With DFT (PBEsol), we obtain for trigonal As2MnO6 in P-31m (up-up-down spin configuration) a magnetization M of 0.19 μB/atom.

Calculations on rhombohedral Rh4S3Sb4Se in R3 ((0001) biaxial strain, ε_∥ = +3%, ε_⊥ = 0) with DFT (PBEsol) (remark: doubtful) yield an electron band mass of 0.36 mₑ.

With hybrid DFT (HSE06), we obtain for Hg2Zn3Se3Te2 in Cm a calculated band gap E_g of 0.86 eV.

Calculations on α-HgS with HSE06+D3 (remark: doubtful: two programs disagree under rev-vdW-DF2) yield a calculated band gap E_g of 2.58 eV. When it is measured, the band gap is 2.27 eV (roughly, an optical gap, at an unstated temperature).